SiI$_{4}$ (Pa$\bar{3}$) | r²SCAN | lattice constant a: 12.306 Å [lab value: a = 11.98 Å (diffraction)]
AlB2-type CrB2 (P6/mmm) | r²SCAN | lattice constant a: 2.965 Å | length of lattice vector c: 3.081 Å [lab value: a = 2.973, c = 3.072 Å (powder, X-ray diffraction)]
C14 Laves phase TaFe$_{2}$ | HSE06+D3 | lattice constant a: 4.881 Å | length of lattice vector c: 7.919 Å [lab value: a = 4.825, c = 7.875 Å (polycrystal, Guinier powder XRD)]
β-CdTeO3 (Pnma) | optB88-vdW | lattice constant a: 7.478 Å | lattice parameter b: 14.585 Å | length of lattice vector c: 11.147 Å [lab value: a = 7.458, b = 14.522, c = 11.046 Å (293 K, diffraction, on the paper's own axes)]
chalcopyrite ZnSiP$_{2}$ | r²SCAN | lattice constant a: 5.377 Å | length of lattice vector c: 10.459 Å [lab value: a = 5.4, c = 10.44 Å]
rock-salt LaS (Fm-3m) | BLYP | lattice constant a: 5.991 Å [lab value: a = 5.854 Å]
rock-salt LiF | optB88-vdW | lattice constant a: 4.025 Å [lab value: a = 4.02 Å]
ilmenite NiTiO$_{3}$ | B3LYP | lattice constant a: 5.062 Å | length of lattice vector c: 13.937 Å [lab value: a = 5.031, c = 13.788 Å (ilmenite, 298 K)]
CaFe4Sb12 (Im-3) | r2SCAN+D3 | lattice constant a: 9.133 Å [lab value: a = 9.171 Å (skutterudite)]
YAu2 (I4/mmm) | r2SCANh | lattice constant a: 3.721 Å | length of lattice vector c: 9.005 Å [lab value: a = 3.691, c = 8.959 Å (MoSi2 type)]
YAu$_{3}$ (Pmmn) | PBEsol | lattice constant a: 4.968 Å | lattice parameter b: 6.054 Å | length of lattice vector c: 5.090 Å
rutile MgF2 (P42/mnm) | revTPSS | lattice constant a: 4.655 Å | length of lattice vector c: 3.067 Å [lab value: a = 4.621 Å (tetragonal)]
La$_{3}$LuSe$_{6}$ (Pnnm) | vdW-DF2 | lattice constant a: 15.183 Å | lattice parameter b: 18.314 Å | length of lattice vector c: 4.293 Å [lab value: a = 14.62, b = 17.574, c = 4.154 Å (193 K, diffraction, on the paper's own axes)]
cubic CaZrO$_{3}$ (Pm$\bar{3}$m) | optB88-vdW | lattice constant a: 4.121 Å [lab value: a = 4.02 Å (diffraction)]
ZrSeS (P3m1) | revPBE (remark: it relaxed far from the starting structure) | lattice constant a: 3.769 Å | length of lattice vector c: 8.752 Å
rutile-type OsO$_{2}$ | PBE0 | lattice constant a: 4.502 Å | length of lattice vector c: 3.173 Å [lab value: a = 4.5, c = 3.184 Å (rutile, Guinier X-ray diffraction)]
CsTmZnTe$_{3}$ (Cmcm) | SCAN | lattice constant a: 4.359 Å | lattice parameter b: 17.057 Å | length of lattice vector c: 11.544 Å [lab value: a = 4.347, b = 16.712, c = 11.516 Å (153 K, diffraction, on the paper's own axes)]
cubic Laves phase NdIr$_{2}$ | optB88-vdW | lattice constant a: 7.694 Å [lab value: a = 7.605 Å (C15 Cu2Mg type)]
BaPd(IO3)4 (P1) | PBE | lattice constant a: 6.068 Å | lattice parameter b: 7.552 Å | length of lattice vector c: 8.215 Å | angle between the b and c axes: 105.18 ° | angle between the a and c axes: 95.38 ° | unit-cell parameter γ: 112.78 °
wulfenite (PbMoO4) (I41/a) | optB88-vdW | lattice constant a: 5.474 Å | length of lattice vector c: 12.160 Å [lab value: a = 5.435, c = 12.11 Å (wulfenite)]
Ba$_{2}$YInSe$_{5}$ (Cmc2$_{1}$) | PBEsol | lattice constant a: 4.243 Å | lattice parameter b: 18.605 Å | length of lattice vector c: 13.184 Å [lab value: a = 4.252, b = 18.74, c = 13.271 Å (153 K, diffraction, on the paper's own axes)]
Pd$_{2}$In$_{3}$ (P$\bar{3}$m1) | vdW-DF-cx | lattice constant a: 4.530 Å | length of lattice vector c: 5.550 Å [lab value: a = 4.53, c = 5.5 Å (D5_13 type)]
TaCl$_{5}$ (C2/m) | r2SCAN+D4 | lattice constant a: 18.523 Å | lattice parameter b: 17.899 Å | length of lattice vector c: 5.899 Å | angle between the a and c axes: 90.58 °
EuZn2P2 (P-3m1) | BLYP | lattice constant a: 4.181 Å | length of lattice vector c: 7.038 Å [lab value: a = 4.087, c = 7.007 Å (300 K, powder XRD)]
HoPt$_{3}$ (Pm$\bar{3}$m) | r²SCAN | lattice constant a: 4.076 Å [lab value: a = 4.058 Å (ordered Cu3Au type)]
o-Ni$_{4}$B$_{3}$ | r2SCAN+rVV10 | lattice constant a: 11.807 Å | lattice parameter b: 2.976 Å | length of lattice vector c: 6.497 Å [lab value: a = 11.954, b = 2.982, c = 6.568 Å (diffraction, on the paper's own axes)]
half-Heusler TiNiSb | PBEsol | lattice constant a: 5.872 Å [lab value: a = 5.878 Å (diffraction)]
Tl$_{4}$Ta$_{2}$S$_{11}$ (P$\bar{1}$) | rev-vdW-DF2 | lattice constant a: 7.783 Å | lattice parameter b: 8.864 Å | length of lattice vector c: 13.321 Å | angle between the b and c axes: 72.86 ° | angle between the a and c axes: 88.64 ° | unit-cell parameter γ: 85.97 °
delafossite LaCuO$_{2}$ | rVV10 | lattice constant a: 3.876 Å | length of lattice vector c: 17.123 Å [lab value: a = 3.83, c = 17.1 Å (diffraction)]
skutterudite EuRu$_{4}$Sb$_{12}$ | LAK | lattice constant a: 9.510 Å [lab value: a = 9.282 Å (X-ray diffraction)]
rutile SnO$_{2}$ (P4$_{2}$/mnm) | r²SCAN | lattice constant a: 4.757 Å | length of lattice vector c: 3.199 Å [lab value: a = 4.74, c = 3.187 Å (powder, room-temperature XRD)]
K3Ta2AsSe11 (Cc) | PBEsol | lattice constant a: 14.833 Å | lattice parameter b: 12.961 Å | length of lattice vector c: 9.773 Å | angle between the a and c axes: 99.45 °